Calculated properties

| Compound | Symmetry | Theory | Volume [Å^3/atom] | experimental value |
|---|---|---|---|---|
| Mg2Ga2Se5 | P-3m1 | r2SCAN+rVV10 | 23 | - |
| zinc-blende ZnPo | - | r2SCAN+rVV10 | 31 | volume 31.39 Å³/atom (diffraction) |
| Li2PdCl4 | Cmce | DFT (r2SCAN) | 20 | - |
| TiCrAs | P-62m | DFT (r2SCAN) | 15 | - |
| BaIn6 | P4/nbm | DFT (r2SCAN) | 30 | - |
| RbNbF6 | R-3 | DFT (r2SCAN) | 16 | - |
| Li2Si2O5 | Ccc2 | r2SCAN+rVV10 | 11 | volume 11.23 Å³/atom (293 K, diffraction) |
| ZnIn2SnP4 | I-4 | DFT (r2SCAN) | 24 | - |
| Rb2CrF6 | I4/mmm | DFT (r2SCAN) | 17 | Rb2CrF6 (Fm-3m): volume 17.20 Å³/atom (diffraction) |
| kesterite Cu2ZnSnS4 | - | HSE06+D3 | 19 | volume 20.02 Å³/atom (293 K, diffraction) |
| SnGeSe2 | Pmc2_1 | rev-vdW-DF2 | 25 | - |
| LaIn5 | Cmmm | DFT (r2SCAN) | 27 | - |